Computed values

1. CoNi in R3̄m, no. 166: DFT-PBEsol total magnetic moment per atom 1.1 μ_B/atom; vs expt.: CoNi (Fm-3m): saturation moment per atom 1.2 μB (extrapolated to 0 K and infinite field, magnetic induction)
2. Sc₃BSn in Pm3̄m, no. 221, uniaxial [111] strain of -1%: DFT-PBEsol (remark: without LO-TO splitting) highest phonon wavenumber at q = 0 (without LO–TO splitting) 492 1/cm
3. Ga6PAs3Sb2 in P3m1: DFT-PBEsol theoretical electronic band gap 0.0 eV
4. rutile NbO₂: vdW-DF2 ΔHf -2.8 eV atom⁻¹; vs expt.: formation enthalpy -797 kJ/mol (rutile type)
5. BaSrZr₂O₆ in P4/mmm, no. 123, +2% isotropic strain within the (001) plane: HSE06@PBE theoretical electronic band gap 5.0 eV
6. ordered W₀.₅Mo₀.₅N in Cc, no. 9, -1% isotropic strain within the (001) plane: SevenNet-0 (machine-learned potential) cell volume per atom 10 Å^3/atom
7. HfTaTiSi₆ in P2, no. 3: MACE-MPA-0 (machine-learned potential) (remark: without LO-TO splitting) highest phonon wavenumber at q = 0 (without LO–TO splitting) 379 1/cm
8. Sr₂HfPbO₆ in I4/m, no. 87: hybrid DFT (HSE06) theoretical electronic band gap 3.9 eV
9. Pb₅CdTe₆ in C2/m, no. 12, uniaxial [010] strain of +4.5%: DFT-PBE longest Cd bond length in the first coordination shell 3.199 Å, ⟨ε⊥⟩ -1.349 %
10. Ga₂AlBP₄ in Pm, no. 6, -3% isotropic strain within the (001) plane: DFT-PBEsol E_strained − E_unstrained 22.83 meV/atom, mean in-plane stress σ∥ (positive = tensile) -7.051 GPa
11. CuS in P4₂/mmc, no. 131, uniaxial [100] strain of -0.8%: MACE-MPA-0 (machine-learned potential) E_strained − E_unstrained 0.242 meV/atom, longitudinal stress in uniaxial tension (+) or compression (−) -0.540 GPa
12. ordered Ga₀.₅Al₀.₅N in P3m1, no. 156, biaxially strained by +3% in the (0001) plane, cell otherwise fixed: DFT-PBEsol theoretical min. direct gap 2.334 eV
13. Fe3Pt2Ni3 in Pmmm, +4.5% shear strain between [100] and [010]: EAM (force field) E_strained − E_unstrained 6.446 meV/atom, shear stress τ 3.953 GPa
14. Ni4Mg3Si3 in Pm: DFT (LDA) density of electronic states g(E) within roughly 0.2 eV on either side of the Fermi level 0.261 states/eV per atom
15. MoWSSe₃ in P3m1, no. 156, uniaxial [0001] strain of +1.5%: GFN1-xTB (tight binding) (remark: doubtful: it relaxed to a cell whose proportions differ from the given one's by over 8%) cell volume per atom 19 Å^3/atom
16. Bi₃SbTe₆, free-standing 2D crystal, +1% in-plane biaxial strain: DFT (LDA) VBM depth below vacuum 5.3 eV
17. orthorhombic BaH₂: PBE0@PBE theoretical min. direct gap 5.101 eV
18. HfZrNbN3 in I4mm: DFT-PBEsol cell volume per atom 11 Å^3/atom
19. Cs₂HgI₄ in P2₁, no. 4: DFT (LDA) (remark: doubtful) electron effective mass m* 0.36 m_e
20. BiSbSeTe₂ in C2/m, no. 12: DFT (LDA) ΔHf -0.2 eV atom⁻¹
21. Pb₃GeTeSe₃ in Cm, no. 8: DFT-PBEsol (remark: doubtful) cell volume per atom 30 Å^3/atom
22. C54 TiGe₂ in Fddd, no. 70, uniaxial [010] strain of -0.75%: DFT-PBEsol longest Ge bond length in the first coordination shell 2.876 Å, ⟨ε⊥⟩ 0.063 %
23. CuO in P4₂/mmc, no. 131, uniaxial [100] strain of +2%: DFT-PBE theoretical electronic band gap 0.0 eV
24. RuPd₂Co₃Si₃ in Amm2, no. 38: PET-OMat-S (machine-learned potential) Voigt–Reuss–Hill shear modulus 77.25 GPa, Hill-averaged Young's modulus 205.4 GPa, Hill-averaged Poisson ratio 0.330, vL (polycrystal) 5.984 km/s, transverse wave speed cT in a polycrystalline solid 3.018 km/s, Debye temperature ΘD from the average sound velocity 434.0 K
25. Se in Pmma, no. 51: DFT (LDA) (remark: doubtful) mean Fermi velocity ⟨vF⟩ 11.82 10⁵ m/s
26. RuWO₅ in Amm2, no. 38, -0.75% isotropic strain within the (100) plane: DFT-PBEsol unit-cell edge length a 3.731 Å, length of lattice vector b 3.875 Å, c-axis lattice parameter 12.19 Å, ρ 6.880 g/cc, mean nearest-neighbor separation 1.871 Å, minimum distance from O to its nearest neighbors 1.782 Å
27. RhIrAl₂ in P4/mmm, no. 123: WC density of electronic states g(E) within roughly 0.2 eV on either side of the Fermi level 0.319 states/eV per atom, mean Fermi velocity ⟨vF⟩ 4.534 10⁵ m/s
28. Pb₂InNbO₆ in P4/mmm, no. 123: HSE06@PBE theoretical electronic band gap 2.7 eV
29. ordered Hf₀.₄Ti₀.₆N in C2/m, no. 12, -2.4% isotropic strain within the (001) plane: WC theoretical electronic band gap 0.0 eV
30. face-centered cubic Co: AM05 cell volume per atom 10 Å^3/atom; vs expt.: volume 11.13 Å³/atom (diffraction)
31. Ga₃Al₂P₂Sb₃ in R3m, no. 160: rSCAN (remark: doubtful: it includes the strain energy of another functional's geometry) ΔHf -0.3 eV atom⁻¹
32. LaYAl₂O₆ in I4̄2m, no. 121, biaxially strained by -3% in the (001) plane, cell otherwise fixed: DFT-PBE mean nearest-neighbor separation 1.980 Å, minimum distance from O to its nearest neighbors 1.867 Å, longest O bond length in the first coordination shell 1.904 Å